First-principles data

Ti2TcOs [Fm-3m] was studied in r²SCAN, where its bulk modulus equals 239 GPa.
rhombohedral K<sub>3</sub>SmBr<sub>6</sub> [R3] was studied in r2SCAN+rVV10, where its bulk modulus equals 16 GPa.
CaCu3Se3 [R-3] was studied in r²SCAN, where its bulk modulus equals 56 GPa.
MgNi2Si2 [I4/mmm] was studied in r²SCAN, where its bulk modulus equals 132 GPa.
Within r2SCAN+rVV10, trigonal Ge<sub>3</sub>Te<sub>2</sub>Se [P-3m1] is found to have a bulk modulus of 59 GPa.
monoclinic AgGaTeSe [Cc] was studied in r2SCAN+rVV10, where its bulk modulus equals 55 GPa.
orthorhombic PaZrCo [Fddd] was studied in r²SCAN, where its bulk modulus equals 130 GPa.
triclinic Cs<sub>8</sub>CoAu<sub>8</sub>I<sub>16</sub>Br<sub>7</sub> [P1] was studied in r2SCAN+rVV10, where its bulk modulus equals 14 GPa.
CsCl-type USb was studied in r²SCAN, where its bulk modulus equals 82 GPa. In experiments on USb (Pm-3m), the bulk modulus is 84 GPa (8-coordinate, high-pressure phase).
Within r²SCAN, Bi2Si3O9 [P63/m] is found to have a bulk modulus of 58 GPa.
Within GGA-PBEsol, hexagonal ThPdSi [P6<sub>3</sub>mc] is found to have a bulk modulus of 133 GPa.
Within r2SCAN+rVV10, C49 TiSi2 [Cmcm] is found to have a bulk modulus of 138 GPa. As measured, TiSi2 (Fddd) has a bulk modulus of 148.9 GPa (single crystal, Hill average of Nakamura's measured elastic constants).